First-principles data

löllingite (FeAs<sub>2</sub>) by DFT-PBEsol → lattice constant a 5.251 Å, lattice constant b 5.911 Å, lattice constant c 2.842 Å, density 7.743 g/cm³, mean distance to the nearest neighbour 2.328 Å; vs measured: a = 5.3, b = 5.984, c = 2.882 Å (diffraction, on the paper's own axes), density = 7.4 g/cm³ (loellingite)
cubic Na (Im-3m), under an applied pressure of 6 GPa by DFT-PBEsol → lattice constant a 3.680 Å, density 1.532 g/cm³, mean distance to the nearest neighbour 3.187 Å, shortest distance from Na to its first shell of neighbours 3.187 Å, longest distance from Na to its first shell of neighbours 3.187 Å, change in volume -31.58 %; vs measured: Na (Im-3m) at ambient pressure: density = 971 kg/m³ (293 K); Na (bcc, Im-3m) at ambient pressure: a = 4.29 Å (298 K)
orthorhombic TiMo (Cmme) by DFT-r2SCAN → lattice constant a 3.155 Å, lattice constant b 4.613 Å, lattice constant c 8.939 Å, density 7.342 g/cm³, mean distance to the nearest neighbour 2.671 Å
WC-type ZrTe, uniaxially strained by +2.4% along [0001] by DFT-r2SCAN → lattice constant a 3.770 Å, lattice constant c 3.961 Å, density 7.452 g/cm³, mean distance to the nearest neighbour 2.943 Å, shortest distance from Te to its first shell of neighbours 2.943 Å, longest distance from Te to its first shell of neighbours 2.943 Å; vs measured: unstrained ZrTe (P-6m2): a = 3.763, c = 3.862 Å (diffraction)
tetragonal Cd<sub>2</sub>STe (P-4m2) by DFT-PBEsol → lattice constant a 4.371 Å, lattice constant c 6.136 Å, density 5.445 g/cm³, mean distance to the nearest neighbour 2.621 Å
tetragonal YC2 (I4/mmm) by DFT-PBEsol → lattice constant a 3.625 Å, lattice constant c 6.149 Å, density 4.643 g/cm³, mean distance to the nearest neighbour 1.675 Å, shortest distance from Y to its first shell of neighbours 2.424 Å, longest distance from Y to its first shell of neighbours 2.644 Å; vs measured: a = 3.664, c = 6.169 Å (diffraction), density = 4.58 g/cm³ (X-ray density)
B2NP (P-4m2), -0.5% biaxial strain in the (001) plane by DFT-r2SCAN → lattice constant a 2.889 Å, lattice constant c 8.183 Å, density 3.237 g/cm³, mean distance to the nearest neighbour 1.746 Å, shortest distance from B to its first shell of neighbours 1.671 Å, longest distance from B to its first shell of neighbours 1.884 Å
cubic NiSi<sub>2</sub> (Fm-3m) by DFT-PBEsol → lattice constant a 5.389 Å, density 4.875 g/cm³, mean distance to the nearest neighbour 2.333 Å, shortest distance from Si to its first shell of neighbours 2.333 Å, longest distance from Si to its first shell of neighbours 2.333 Å; vs measured: a = 5.395 Å (fluorite), density = 4.83 g/cm³ (cubic, 298 K)
tetragonal SrHBr (P4/nmm) by DFT-PBEsol → lattice constant a 4.183 Å, lattice constant c 7.160 Å, density 4.468 g/cm³, mean distance to the nearest neighbour 2.714 Å, mean distance from Br to its 9 nearest neighbours 3.224 Å; vs measured: a = 4.254, c = 7.29 Å (diffraction), density = 4.22 g/cm³ (PbClF type, 298 K)
B2 AuZn (Pm-3m), at 5 GPa by DFT-PBEsol → lattice constant a 3.095 Å, density 14.69 g/cm³, mean distance to the nearest neighbour 2.681 Å, shortest distance from Au to its first shell of neighbours 2.681 Å, longest distance from Au to its first shell of neighbours 2.681 Å, change in volume -3.161 %; vs measured: AuZn (CsCl type (B2), Pm-3m) at ambient pressure: a = 3.152 Å
rhombohedral Li<sub>3</sub>Ga<sub>2</sub> (R-3m) by DFT-PBEsol → lattice constant a 4.306 Å, lattice constant c 13.68 Å, density 3.634 g/cm³, mean distance to the nearest neighbour 2.638 Å; vs measured: a = 4.367, c = 13.896 Å (diffraction)
tetragonal SrC<sub>2</sub> (I4/mmm), uniaxially strained by +2% along [110] by DFT-r2SCAN → lattice constant a 4.139 Å, lattice constant c 6.803 Å, density 3.183 g/cm³, mean distance to the nearest neighbour 1.762 Å, shortest distance from Sr to its first shell of neighbours 2.774 Å, longest distance from Sr to its first shell of neighbours 3.026 Å; vs measured: unstrained SrC2 (tetragonal, I4/mmm): a = 4.11, c = 6.68 Å, density = 3.2 g/cm³
anatase TiO<sub>2</sub> (I4<sub>1</sub>/amd) by DFT-PBEsol → lattice constant a 3.773 Å, lattice constant c 9.565 Å, density 3.896 g/cm³, mean distance to the nearest neighbour 1.930 Å; vs measured: a = 3.784, c = 9.514 Å (anatase), density = 3.9 g/cm³ (anatase, theoretical density)
rock-salt NaCl (Fm-3m) by DFT-PBEsol → lattice constant a 5.611 Å, density 2.198 g/cm³, mean distance to the nearest neighbour 2.805 Å; vs measured: a = 5.604 Å (293 K, diffraction), density = 2.2 g/cm³ (rocksalt, 298 K)
cubic Pb (Fm-3m), under an applied pressure of 4 GPa by DFT-PBEsol → lattice constant a 4.821 Å, density 12.28 g/cm³, mean distance to the nearest neighbour 3.409 Å, shortest distance from Pb to its first shell of neighbours 3.409 Å, longest distance from Pb to its first shell of neighbours 3.409 Å, change in volume -6.767 %; vs measured: Pb (Fm-3m) at ambient pressure: a = 4.95 Å (polycrystal, 298 K, X-ray powder diffraction), density = 11.3 g/cm³ (300 K)
trigonal GaBP<sub>2</sub> (P3m1), under an applied pressure of 3 GPa by DFT-PBEsol → lattice constant a 3.455 Å, lattice constant c 5.867 Å, density 3.900 g/cm³, mean distance to the nearest neighbour 2.059 Å, shortest distance from Ga to its first shell of neighbours 2.231 Å, longest distance from Ga to its first shell of neighbours 2.311 Å
rhombohedral AlBN<sub>2</sub> (R3m) by DFT-PBEsol → lattice constant a 2.847 Å, lattice constant c 14.02 Å, density 3.330 g/cm³, mean distance to the nearest neighbour 1.642 Å
cubic ZnO (F-43m), +2% (111) biaxial strain by DFT-PBEsol → lattice constant a 4.585 Å, density 5.613 g/cm³, mean distance to the nearest neighbour 1.981 Å, shortest distance from Zn to its first shell of neighbours 1.981 Å, longest distance from Zn to its first shell of neighbours 1.988 Å, strain normal to the (111) plane -1.784 %; vs measured: unstrained ZnO (zinc-blende, F-43m): a = 4.47 Å; unstrained ZnO (zincite, P63mc): density = 5.61 g/cm³
cubic K<sub>3</sub>Bi (Fm-3m), under an applied pressure of 0.5 GPa by DFT-r2SCAN → lattice constant a 8.508 Å, density 3.519 g/cm³, mean distance to the nearest neighbour 3.684 Å, shortest distance from K to its first shell of neighbours 3.684 Å, longest distance from K to its first shell of neighbours 3.684 Å, change in volume -3.382 %; vs measured: K3Bi (HT, BiF3 type, Fm-3m) at ambient pressure: a = 8.805 Å (phase stable above 673 K); K3Bi (hexagonal, P63/mmc) at ambient pressure: density = 2.98 g/cm³ (calculated density)
fcc Ti by DFT-PBEsol → lattice constant a 4.056 Å, density 4.763 g/cm³, mean distance to the nearest neighbour 2.868 Å, shortest distance from Ti to its first shell of neighbours 2.868 Å, longest distance from Ti to its first shell of neighbours 2.868 Å; vs measured: Ti (fcc, Fm-3m): a = 4.116 Å (film, nanostructure, nanocrystalline, ECR plasma sputtered on NaCl, X-ray and electron diffraction); Ti (α, hexagonal, P63/mmc): density = 4.5 g/cm³
delafossite CuAlO<sub>2</sub> (R-3m), under an applied pressure of 6 GPa by DFT-PBEsol → lattice constant a 2.812 Å, lattice constant c 16.84 Å, density 5.293 g/cm³, mean distance to the nearest neighbour 1.853 Å, shortest distance from Cu to its first shell of neighbours 1.841 Å, longest distance from Cu to its first shell of neighbours 1.841 Å; vs measured: CuAlO2 (delafossite, R-3m) at ambient pressure: a = 2.86, c = 16.95 Å; CuAlO2 (rhombohedral, R-3m) at ambient pressure: density = 5.104 g/cm³ (X-ray)
tetragonal BaO<sub>2</sub> by DFT-PBEsol → lattice constant a 3.773 Å, lattice constant c 6.752 Å, density 5.849 g/cm³, mean distance to the nearest neighbour 1.864 Å, longest distance from Ba to its first shell of neighbours 2.769 Å; vs measured: a = 3.811, c = 6.822 Å (diffraction), density = 5.43 g/cm³ (tetragonal)
rhombohedral BaTiO<sub>3</sub> (R3m), under an applied pressure of 5 GPa by DFT-PBEsol → lattice constant a 5.574 Å, lattice constant c 6.833 Å, density 6.319 g/cm³, mean distance to the nearest neighbour 2.077 Å, shortest distance from Ti to its first shell of neighbours 1.909 Å, longest distance from Ti to its first shell of neighbours 2.037 Å; vs measured: BaTiO3 (P4mm) at ambient pressure: density = 6.017 g/cm³ (theoretical (fully dense) density); BaTiO3 (R3m) at ambient pressure: a = 5.655, c = 6.953 Å (diffraction)
cubic ZrPtGe (F-43m) by DFT-PBEsol → lattice constant a 6.128 Å, density 10.36 g/cm³, mean distance to the nearest neighbour 2.653 Å, shortest distance from Zr to its first shell of neighbours 2.653 Å, longest distance from Zr to its first shell of neighbours 2.653 Å
zincblende HgSe (F-43m) by DFT-r2SCAN → lattice constant a 6.193 Å, density 7.818 g/cm³, mean distance to the nearest neighbour 2.682 Å, shortest distance from Hg to its first shell of neighbours 2.682 Å, longest distance from Hg to its first shell of neighbours 2.682 Å; vs measured: a = 6.07 Å (zinc blende, 300 K), density = 8.19 g/cm³ (tiemannite)
rocksalt ScSb, under an applied pressure of 3 GPa by DFT-PBEsol → lattice constant a 5.735 Å, density 5.872 g/cm³, mean distance to the nearest neighbour 2.867 Å, shortest distance from Sc to its first shell of neighbours 2.867 Å, longest distance from Sc to its first shell of neighbours 2.867 Å, change in volume -3.796 %; vs measured: ScSb (rock salt, Fm-3m) at ambient pressure: a = 5.85 Å
trigonal Mg<sub>3</sub>Sb<sub>2</sub> (P-3m1) by DFT-PBEsol → lattice constant a 4.557 Å, lattice constant c 7.177 Å, density 4.071 g/cm³, mean distance to the nearest neighbour 2.877 Å; vs measured: a = 4.55, c = 7.22 Å (powder X-ray diffraction), density = 4 g/cm³ (hexagonal)
cubic SrF2 (Fm-3m) by DFT-PBEsol → lattice constant a 5.767 Å, density 4.349 g/cm³, mean distance to the nearest neighbour 2.497 Å, mean distance from Sr to its 8 nearest neighbours 2.497 Å; vs measured: a = 5.8 Å (cubic, 300 K), density = 4.24 g/cm³ (theoretical full density)
rutile-type RuO<sub>2</sub> by DFT-PBEsol → lattice constant a 4.466 Å, lattice constant c 3.094 Å, density 7.160 g/cm³, mean distance to the nearest neighbour 1.934 Å, mean distance from Ru to its 6 nearest neighbours 1.960 Å; vs measured: a = 4.52, c = 3.12 Å (C4 (rutile) type), density = 6970 kg/m³ (tetragonal, 298 K)
HfPtSi (F-43m) by DFT-PBEsol → lattice constant a 6.049 Å, density 12.05 g/cm³, mean distance to the nearest neighbour 2.619 Å, shortest distance from Si to its first shell of neighbours 2.619 Å, longest distance from Si to its first shell of neighbours 2.619 Å
rocksalt LaSe by DFT-PBEsol → lattice constant a 6.019 Å, density 6.636 g/cm³, mean distance to the nearest neighbour 3.010 Å, shortest distance from Se to its first shell of neighbours 3.010 Å, longest distance from Se to its first shell of neighbours 3.010 Å; vs measured: a = 6.044 Å (diffraction)
sphalerite ZnTe by DFT-PBEsol → lattice constant a 6.064 Å, density 5.747 g/cm³, mean distance to the nearest neighbour 2.626 Å, shortest distance from Zn to its first shell of neighbours 2.626 Å, longest distance from Zn to its first shell of neighbours 2.626 Å; vs measured: a = 6.101 Å, density = 5.636 g/cm³ (cubic, single crystal, 298 K)